Computed values

- ordered In0.75Al0.25As0.5Sb0.5 (space group Cm, #8): PET-OMAD-S (machine-learned potential) volume 30 Å^3/atom
- C54 TiSi2 (space group Fddd, #70): DFT (PBEsol) volume 14 Å^3/atom; vs experiment: volume 14.14 Å³/atom (diffraction)
- In3Ga3AsPSb4 (space group Cm, #8): DFT (PBE) volume 30 Å^3/atom
- InSn4 (space group Ccce, #68): DFT (PBE) volume 29 Å^3/atom
- SrCaMg2O8 (space group P-1): DFT (PBEsol) volume 11 Å^3/atom
- wurtzite BP: PET-OMAD-S (machine-learned potential) volume 12 Å^3/atom; vs experiment: BP (F-43m): volume 11.77 Å³/atom (diffraction)
- Ga2AlAs2Sb (space group Pmn21): PET-OMAD-S (machine-learned potential) volume 25 Å^3/atom
- pretulite (ScPO4): optB88-vdW volume 11 Å^3/atom; vs experiment: volume 10.50 Å³/atom (diffraction)